trigonal Sn6O in #163 was studied in SevenNet-0 (machine-learned potential) (remark: without LO-TO splitting), where its highest Γ-point phonon frequency equals 183 1/cm.

rhombohedral Ge5Si9 in #160 was studied in Tersoff (force field) (remark: without LO-TO splitting), where its highest Γ-point phonon frequency equals 514 1/cm.

Within MACE-MPA-0 (machine-learned potential), Li4Co4PAs3 in Amm2 (remark: without LO-TO splitting) is found to have a highest Γ-point phonon frequency of 330 1/cm.

A nanosheet of ordered W0.5Mo0.5Se2 was studied in PBE (remark: without LO-TO splitting), where its highest Γ-point phonon frequency equals 333 1/cm.

Within PBEsol, rhombohedral Li2NbBiO6 in #148 (-2% biaxial strain in the (11-20) plane) (remark: without LO-TO splitting) is found to have a highest Γ-point phonon frequency of 774 1/cm.

Within PBE+D3(BJ), monoclinic ordered InSe0.5S0.5 in #6 (-2% uniaxial strain along [100]) (remark: without LO-TO splitting) is found to have a highest Γ-point phonon frequency of 286 1/cm.

Within PET-MAD-S 1.6 (machine-learned potential), rhombohedral Sc2InAlN4 in #160 (remark: without LO-TO splitting) is found to have a highest Γ-point phonon frequency of 722 1/cm.

rhombohedral In5Ga2PAs6 in #160 was studied in SevenNet-0 (machine-learned potential) (remark: without LO-TO splitting), where its highest Γ-point phonon frequency equals 297 1/cm.

tetragonal HgBe4Te5 in #82 was studied in PET-OMat-S (machine-learned potential) (remark: without LO-TO splitting), where its highest Γ-point phonon frequency equals 461 1/cm.

Within r²SCAN+SOC, rock-salt ScBi in Fm-3m (remark: without LO-TO splitting) is found to have a highest Γ-point phonon frequency of 188 1/cm.

rhombohedral BiAlS3 in #161 was studied in PBEsol (remark: without LO-TO splitting), where its highest Γ-point phonon frequency equals 345 1/cm.

cubic RuCo in #221 was studied in PET-OMat-S (machine-learned potential) (remark: without LO-TO splitting), where its highest Γ-point phonon frequency equals 187 1/cm.

Within Tersoff (force field), monoclinic ordered Ge0.25Si0.75 in #10 (remark: without LO-TO splitting) is found to have a highest Γ-point phonon frequency of 523 1/cm. Experimentally, Ge0.25Si0.75 (diamond-type random alloy, Fd-3m) has a highest zone-centre phonon of 502 cm⁻¹ (film, 300 K, Raman scattering).

orthorhombic K4Ag2AsBi in #38 was studied in PBEsol (remark: without LO-TO splitting), where its highest Γ-point phonon frequency equals 212 1/cm.

cubic CdZnGa4O8 in #216 was studied in PBEsol (remark: without LO-TO splitting), where its highest Γ-point phonon frequency equals 737 1/cm.

Within LDA, cadmium telluride (CdTe) (+4.5% shear strain between [110] and [001]) (remark: without LO-TO splitting) is found to have a highest Γ-point phonon frequency of 152 1/cm. Experimentally, unstrained CdTe (F-43m) has a highest zone-centre phonon of 141 cm⁻¹ (Raman scattering).

cubic CsPbF3 in Pm-3m was studied in PET-OMat-S+D3(BJ) (machine-learned potential) (remark: without LO-TO splitting), where its highest Γ-point phonon frequency equals 171 1/cm.

cubic WNi2Al in #225 (on the lattice of TiNi2Al) was studied in PET-OMat-S (machine-learned potential) (remark: without LO-TO splitting), where its highest Γ-point phonon frequency equals 302 1/cm.

Within LDA, α-quartz silica (remark: without LO-TO splitting) is found to have a highest Γ-point phonon frequency of 1106 1/cm. When it is measured, the highest zone-centre phonon is 1157 cm⁻¹ (1.5 K, infrared reflectivity fit).

monoclinic Al2B3N3P2 in #8 was studied in PBE (remark: without LO-TO splitting), where its highest Γ-point phonon frequency equals 944 1/cm.

Within LDA, AlGaN2 in P3m1 (remark: without LO-TO splitting) is found to have a highest Γ-point phonon frequency of 716 1/cm.

Within SevenNet-0 (machine-learned potential), tetragonal barium titanate (+3% biaxial strain in the (100) plane) (remark: without LO-TO splitting) is found to have a highest Γ-point phonon frequency of 648 1/cm. Experiment gives unstrained BaTiO3 (P4mm) a highest zone-centre phonon of 519 cm⁻¹ (polycrystal, Raman).

K2AuInI6 in P4/mmm was studied in PET-OMat-S (machine-learned potential) (remark: without LO-TO splitting), where its highest Γ-point phonon frequency equals 133 1/cm.

Within PBE, rhombohedral Rb2Sn2O3 in #166 (on the lattice of K2Sn2O3) (remark: without LO-TO splitting) is found to have a highest Γ-point phonon frequency of 664 1/cm.